[HSE] wurtzite TlAs: calculated E_gap = 0.0 eV
[HSE] β-indium monoselenide: calculated E_gap = 1.1 eV; vs measured: band gap = 1.34 eV (single crystal, 17 K, optical absorption edge)
[r2SCANh] trigonal BaCu2GeSe4 [P3_121, no. 152]: calculated E_gap = 1.6 eV; vs measured: band gap = 1.88 eV (powder)
[HSE] tetragonal ordered BeTe0.6Se0.4 [I-4m2, no. 119]: calculated E_gap = 2.6 eV
[HSE] orthorhombic Sc3NSe3 [Pnma, no. 62]: calculated E_gap = 1.8 eV
[HSE] Sr2SnO4 [Cmce]: calculated E_gap = 4.6 eV; vs measured: optical gap = 4.6 eV (roughly, at an unstated temperature, by optical absorption)
[HSEsol] rhombohedral Cu3TaTe3S [R3m, no. 160]: calculated E_gap = 1.7 eV
[HSE] orthorhombic Sc7Pt2Te2 [Imm2, no. 44]: calculated E_gap = 0.0 eV
[HSE] tetragonal Ba5Bi3O [I4/mcm, no. 140]: calculated E_gap = 0.5 eV
[an optimally tuned hybrid with spin-orbit coupling] monoclinic MgZn2Se3 [Cc, no. 9]: calculated E_gap = 3.6 eV
[evGW0] chalcopyrite magnesium germanium arsenide: calculated E_gap = 1.8 eV
[HSE] monoclinic Cd2HfO4 [C2/m, no. 12]: calculated E_gap = 3.2 eV